Simulation summary

At the r2SCAN level, BaLaGaO4 in P212121 shows a formation energy per atom of -2.99 eV atom⁻¹.

According to r2SCAN, AlZn<sub>2</sub>AgS<sub>4</sub> in I-4 has a formation energy per atom of -0.92 eV atom⁻¹.

According to HSE06+D3, B<sub>2</sub>AsP in I-42d has a formation energy per atom of -0.34 eV atom⁻¹.

According to r2SCANh, Ti<sub>2</sub>AlO<sub>5</sub> in Cmcm has a formation energy per atom of -3.28 eV atom⁻¹.

According to r2SCAN, RuY<sub>5</sub> in C2/m has a formation energy per atom of -0.12 eV atom⁻¹.

At the r2SCAN+rVV10 level, MgSrBaP<sub>2</sub> in Cmc2<sub>1</sub> shows a formation energy per atom of -1.20 eV atom⁻¹.

At the r2SCAN level, Ni<sub>4</sub>Hf<sub>3</sub>Sb<sub>4</sub> in I-42m shows a formation energy per atom of -0.67 eV atom⁻¹.

At the r2SCAN level, actinium oxychloride (AcOCl) in P4/nmm shows a formation energy per atom of -3.52 eV atom⁻¹.

According to rev-vdW-DF2, TeSe2 in C2 has a formation energy per atom of -0.02 eV atom⁻¹.

At the r2SCAN level, HgBaS<sub>2</sub> in Pmc2<sub>1</sub> shows a formation energy per atom of -1.39 eV atom⁻¹.

According to r2SCAN, ordered HgTe<sub>0.2</sub>Se<sub>0.8</sub> in I-4 has a formation energy per atom of -0.24 eV atom⁻¹.

At the r2SCAN level, magnesium orthogermanate (Mg<sub>2</sub>GeO<sub>4</sub>) in C2/m shows a formation energy per atom of -2.39 eV atom⁻¹.

According to r2SCAN, Hf<sub>8</sub>C<sub>2</sub>N<sub>3</sub> in C2/m has a formation energy per atom of -1.21 eV atom⁻¹.

At the r2SCAN level, In<sub>5</sub>Pd<sub>6</sub>Ba<sub>3</sub> in Immm shows a formation energy per atom of -0.65 eV atom⁻¹.

According to r2SCAN, Nb<sub>2</sub>SrRbO<sub>6</sub> in P4/mmm has a formation energy per atom of -2.95 eV atom⁻¹.

According to r2SCAN, Cu<sub>6</sub>Th<sub>5</sub> in Cmmm has a formation energy per atom of -0.14 eV atom⁻¹.

According to HSE06, Al5P3Se3 in Cm has a formation energy per atom of -0.82 eV atom⁻¹.

Experiment gives NaMgH3 (Pnma) a formation enthalpy of -145 kJ/mol (from hydrogen's equilibrium pressures). At the r2SCAN+rVV10 level, sodium magnesium hydride (NaMgH<sub>3</sub>) in Pnma shows a formation energy per atom of -0.31 eV atom⁻¹.

According to HSE06, GaHg<sub>2</sub>AgS<sub>4</sub> in Pmn2<sub>1</sub> has a formation energy per atom of -0.44 eV atom⁻¹.

At the r2SCAN+rVV10 level, CsLuZnTe3 in Cmcm shows a formation energy per atom of -1.26 eV atom⁻¹.

At the r2SCAN level, GaAlAsP in Cc shows a formation energy per atom of -0.58 eV atom⁻¹.

At the r2SCAN+rVV10 level, SbAs<sub>3</sub>Te<sub>6</sub> in Cm shows a formation energy per atom of -0.03 eV atom⁻¹.

At the r2SCAN level, Zr<sub>4</sub>YN<sub>6</sub> in C2/m shows a formation energy per atom of -1.80 eV atom⁻¹.

According to r2SCAN, Ti<sub>8</sub>N<sub>7</sub> in Fm-3m has a formation energy per atom of -1.86 eV atom⁻¹.

According to r2SCAN+rVV10, NdBrF<sub>2</sub> in P2<sub>1</sub>/m has a formation energy per atom of -3.73 eV atom⁻¹.

In the lab, Li2TiO3 (C2/c) shows a formation enthalpy of -1671 kJ/mol (298.15 K, National Bureau of Standards selected value). According to HSE06, β-Li2TiO3 in C2/c has a formation energy per atom of -2.75 eV atom⁻¹.

At the r2SCAN+rVV10 level, Pd3Ag5 in Cmmm shows a formation energy per atom of -0.07 eV atom⁻¹.

In experiments on Cu2GeTe3 (phase not stated), the formation enthalpy is -92 kJ/mol, or -0.159 eV/atom (298 K, EMF). According to r2SCAN, copper germanium telluride (Cu<sub>2</sub>GeTe<sub>3</sub>) in Imm2 has a formation energy per atom of -0.12 eV atom⁻¹.

At the r2SCAN level, Sn<sub>3</sub>TiO<sub>8</sub> in Immm shows a formation energy per atom of -2.21 eV atom⁻¹.

According to r2SCAN, K2ZnSi2O6 in C222_1, #20 has a formation energy per atom of -2.58 eV atom⁻¹.

According to r2SCAN+rVV10, In<sub>3</sub>MgSc<sub>4</sub> in I4/mmm has a formation energy per atom of -0.46 eV atom⁻¹.

According to r2SCAN, Rh<sub>4</sub>NiCa<sub>2</sub>B<sub>4</sub> in Fmmm has a formation energy per atom of -0.64 eV atom⁻¹.